Simulation summary

crystal & space group & system & lab value & method & remark & result \\
\hline
tetragonal NiCo$_{2}$Fe$_{5}$ & I4/mmm & (001) in-plane biaxial strain of -1% & - & PBEsol & - & mean atomic volume 11.0 A^3/atom \\
FeAg3F7 & Cmmm & - & - & PBEsol & - & power reflection coefficient at 589 nm 1.654 %; real part of the complex refractive index at 589 nm 1.196; extinction coefficient k at 589 nm 0.205; real part of the complex refractive index at 193 nm 1.614; extinction coefficient k at 193 nm 0.475 \\
tetragonal TiHfN & P4/nmm & at the lattice parameters of HfCrN & - & HSE06 & doubtful & K$_{0}$ 351 GPa \\
orthorhombic Au$_{5}$Mn & Pmmn & (100) in-plane biaxial strain of +2.4%, no out-of-plane cell relaxation & - & r2SCAN & - & average DOS within approximately ±0.4 eV of the Fermi level 0.307 states/eV per atom; degree of spin polarisation around E$_{F}$ -17.66 %; maximum spin magnetic moment on a single atom 4.271 Bohr magnetons \\
Ti4InAs3 & P63/mmc & - & - & r2SCAN & - & K$_{0}$ 108 GPa \\
monoclinic Ni$_{2}$Cu$_{4}$SiGeO$_{10}$ & Cm & +2.25% strain applied along the [001] axis & - & PBEsol & doubtful: two programs disagree under PBEsol & magnetic moment 0.23 Bohr magnetons per atom \\
cubic RhBaSi & P2$_{1}$3 & (110) in-plane biaxial strain of -3% & - & r2SCAN & - & mean atomic volume 23.9 A^3/atom \\
trigonal BiSnAg$_{2}$ & P3m1 & - & - & optB88-vdW & - & average DOS within approximately ±0.4 eV of the Fermi level 0.414 states/eV per atom \\
Hf5S6Te4 & P3m1 & +1.5% biaxial strain in the (0001) plane & - & rev-vdW-DF2 & - & mean atomic volume 25.6 A^3/atom \\
tetragonal Zn$_{3}$Pt$_{4}$Mg & I4/mmm & - & - & PBEsol & - & ΔE$_{f}$ -0.64 eV per atom \\
rhombohedral Zn$_{3}$CoMg$_{2}$ & R$\bar{3}$m & - & - & PBEsol & - & c$_{33}$ 203.7 GPa; c$_{44}$ 60.04 GPa; Voigt-Reuss-Hill Poisson ratio ν$_{VRH}$ 0.248; longitudinal sound velocity v$_{l}$ (polycrystalline) 5.512 km s⁻¹; speed of sound (shear waves, polycrystal) 3.190 km s⁻¹; Debye temperature derived from elastic moduli 430.4 K \\
AgIn & Pm-3m & - & - & PBEsol & - & mean atomic volume 20.0 A^3/atom \\
rhombohedral GaInSc$_{4}$C$_{2}$ & R$\bar{3}$m & - & - & r2SCAN & - & ΔE$_{f}$ -0.70 eV per atom \\
cubic IrReMoGe & F$\bar{4}$3m & - & - & PET-OMat-S (machine-learned potential) & - & wavenumber of the lowest-lying optical phonon at the Brillouin zone centre (negative if imaginary) 105.4 cm^-1 \\
Hg3Be2S5 & R3m & -3% uniaxial strain along [0001] & - & PBEsol & - & mean atomic volume 20.5 A^3/atom \\
orthorhombic Cl & Cmce & at p = 1.5 GPa & - & GW (G0W0 from HSE06) & - & calculated E$_{g}$ (direct) 6.434 eV \\
tetragonal Rb$_{2}$TeO$_{2}$F$_{4}$ & I4/m & uniaxial [100] strain of -2.25%, laterally clamped & - & evGW@r²SCAN & - & calculated energy gap 8.52 eV \\
Li2UO3 & C2/m & - & - & rMS-RPBEl & doubtful & average DOS within approximately ±0.4 eV of the Fermi level 0.509 states/eV per atom; degree of spin polarisation around E$_{F}$ 99.69 % \\
Ag3Cu5 & P2/m & +3% biaxial strain in the (001) plane & - & PBEsol & doubtful: the k-mesh, or the interpolation on it, may be too coarse & average DOS within approximately ±0.2 eV of the Fermi level 0.298 states/eV per atom \\
tetragonal PtCoFeMn & I$\bar{4}$m2 & at the lattice parameters of MnFeCoNi & - & SevenNet-l3i5 (machine-learned potential) & - & Hill-averaged shear modulus G$_{H}$ 108.8 GPa; E$_{VRH}$ 299.1 GPa; c$_{11}$ 409.8 GPa; c$_{12}$ 339.8 GPa; c$_{13}$ 389.7 GPa; c$_{33}$ 726.7 GPa \\
AgNa2AsS4 & Pmn21 & - & - & HSE06 & - & calculated E$_{g}$ (direct) 2.750 eV \\
monoclinic GaIn$_{3}$P$_{3}$Sb & Cm & -1.5% strain applied along the [010] axis & - & PET-OMAD-S (machine-learned potential) & - & energy relative to the unstrained structure 1.165 meV per atom; uniaxial stress (tension positive) -0.967 GPa \\
monoclinic Ba$_{4}$SiGe$_{3}$ & Cm & - & - & PBEsol & - & average DOS within approximately ±0.2 eV of the Fermi level 0.354 states/eV per atom \\
hexagonal Pd$_{2}$Si & - & (11$\bar{2}$0) in-plane biaxial strain of -3%, no out-of-plane cell relaxation & unstrained Pd2Si (P-62m): band gap 0 eV (a metal, no gap) & r²SCAN+SOC & - & calculated energy gap 0.00 eV \\
hexagonal ScBr$_{2}$I & P6$_{3}$/mmc & - & - & WC & - & average DOS within approximately ±0.2 eV of the Fermi level 0.760 states/eV per atom \\
tetragonal Mn$_{3}$N$_{2}$ & I4/mmm & - & ordered moment 3.4 μB (for Mn, 11 K, neutron powder diffraction) & r²SCAN+SOC & not the ground state & average DOS within approximately ±0.2 eV of the Fermi level 0.565 states/eV per atom; maximum spin magnetic moment on a single atom 3.127 Bohr magnetons; largest orbital moment magnitude on any atom 0.010 Bohr magnetons \\
AuZn3 & Pmm2 & - & AuZn3 (Pm-3n): formation enthalpy -93.8 kJ/mol (298 K) & LDA & doubtful: it includes the strain energy of another functional's geometry & ΔE$_{f}$ -0.13 eV per atom \\
triclinic PdZr$_{2}$S$_{6}$ & P$\bar{1}$ & at the lattice parameters of Ti$_{2}$PdS$_{6}$ & - & HSE06+D3 & - & average nearest-neighbor distance 2.301 Å; ⟨d⟩ from the Zr site to its 7 NNs 2.558 Å \\
Hg3Zn2Te5 & Cm & - & - & EV93 & - & calculated energy gap 0.31 eV \\
Ru2Ni9As & P4/mmm & - & - & PBEsol & - & mean atomic volume 11.1 A^3/atom \\
tetragonal FeLaO$_{3}$ & P4mm & - & FeLaO3 (Pnma): volume 12.11 Å³/atom (diffraction) & rev-vdW-DF2 & - & mean atomic volume 12.2 A^3/atom \\
tetragonal RuBaO$_{4}$ & I4$_{1}$/amd & - & - & r2SCAN & doubtful & directionally averaged hole effective mass (harmonic mean) 4.510 m_e \\